Computed values

compound	symmetry	system	functional	remark	computed electronic band gap [eV]	lab value
epsilon-indium(II) selenide	P-6m2, hexagonal	+2.25% shear, axes [1-100] and [0001]	DFT-LDA	-	0.2	unstrained InSe (P-6m2): band gap 1.31 eV (4 K, near-band-edge photoluminescence peak)
Ni2Si3	P63/mmc, hexagonal	-	OFR2	-	0.0	-
SrAgO2	C2/m	+2.4% uniaxial strain along [001], other dimensions held	SOGGA11-X	-	3.3	-
Hf4CN	Cmmm	-	AM05	-	0.0	-
dilithium peroxide	P42/mnm, tetragonal	ε = +1.6% along [100], all other strain components zero	HSE06 hybrid DFT	-	5.5	unstrained LiO (P63/mmc): optical gap 3.0 eV (powder, 295 K, UV/Vis diffuse reflectance)
Cd5S2Se2Te	R3m, rhombohedral	-	HSE06 hybrid DFT	-	0.8	-
In5Ga2P5As2	R3m	at 3 GPa	HSE06 hybrid DFT	-	1.1	-
SbCl2Br	P1, triclinic	-	GW (G₀W₀@r²SCAN)	-	3.7	-
KLaS2	R-3m	-	DD-RSH-CAM+SOC	-	4.2	KLaS2 (R-3m): band gap 3.82 eV (doped, band edge in photoluminescence excitation)
Cs3KS2	P-4m2, tetragonal	-	HSE06 hybrid DFT	-	2.8	-
TiTaNb2	Pmmm, orthorhombic	-	HSE06 hybrid DFT	-	0.0	-
HfTaNbC3	I4mm	-	r2SCAN meta-GGA	-	0.0	-
YTi2InC	P4/mmm, tetragonal	-	HSE06 hybrid DFT	-	0.0	-
SnTiSiGeO7	P1, triclinic	keeping the SnHfSiGeO7 lattice	HSE06 hybrid DFT	-	2.8	-
Ga4N2PAs	R3m	on the lattice of Al4N2PAs	HSE06 hybrid DFT	-	0.0	-
Hf2ZrTe5Se	Cm, monoclinic	-	HSE06+D3(BJ)	-	0.0	-
2H-tungsten(IV) selenide	P63/mmc, hexagonal	-	HSE06+D3(BJ)	-	1.5	band gap 1.2 eV (2H, bulk, indirect)
Li3Zr3Pd2PtGa3	Imm2, orthorhombic	-	HSE06 hybrid DFT	-	1.2	-
HgMoF6	R-3m	-	HSE06 hybrid DFT	-	0.9	-
LiLuC	F-43m, cubic	-	GGA-PBEsol	-	0.7	-
Ti3NbPdPt	I4/mmm, tetragonal	-	HSE06 hybrid DFT	-	0.0	-
In2AlNAs2	Cm	-	GGA-PBEsol	-	0.0	-
SrPdO3	C2/m, monoclinic	biaxially strained by -1% in the (010) plane	B3PW91	-	3.4	-
NaLaIn2I6	R3	-	WC	-	2.5	-
zinc-blende beryllium monosulfide	F-43m, cubic	biaxially strained by -1.5% in the (001) plane	HSE06 hybrid DFT	-	4.0	unstrained BeS (F-43m): band gap 5.5 eV
FeCo4Mn	P6/mmm	+1.2% uniaxial strain along [0001]	GGA-PBEsol	doubtful	0.0	-
GaSb3Se3Te3	Pm, monoclinic	keeping the InSb3Se3Te3 lattice	PBE0	-	1.2	-
zinc-blende cadmium monoxide	-	-	HSE06 hybrid DFT	-	1.0	CdO (rock-salt, Fm-3m): band gap 0.8 eV (298 K, indirect)
MgSeO4	I-4	-	GGA-PBEsol	-	4.1	-
Hf3Ni	P4/mmm	-	rev-vdW-DF2	-	0.0	-
α-NaFeO2-type SrHfN2	-	-	TASK	-	1.2	-
Li2Ca2BrCl5	P1, triclinic	-	r2SCAN meta-GGA	-	6.1	-